SnGeTe2 (P4/mmm) by PBE -> calculated Eg 0.00 eV
Mo2S3Se (P21/m) by HSE06@PBE -> calculated Eg 1.18 eV; vs expt.: Mo2S3Se (alloy, P63/mmc): optical gap 1.79 eV (1 layer, photoluminescence)
ZrAlN2 (P-3m1, #164) by BLYP -> calculated Eg 0.00 eV
AlB2-type YB2, (11-20) face, 11.5 Å thick by optB88-vdW -> calculated Eg 0.00 eV; vs expt.: bulk YB2 (P6/mmm): band gap 0 eV (metallic, no gap)
LuGaO3 (P63/mmc, #194) by PBE -> calculated Eg 2.43 eV
ordered ZnGa0.5Al0.5InO4 (C2/m, #12) by PBE+D3 -> calculated Eg 1.70 eV
CsKAgBiBr6 (F-43m, #216) by HSE06@PBE -> calculated Eg 2.04 eV
AlNbO4 (Cmmm) by HSE06 -> calculated Eg 2.88 eV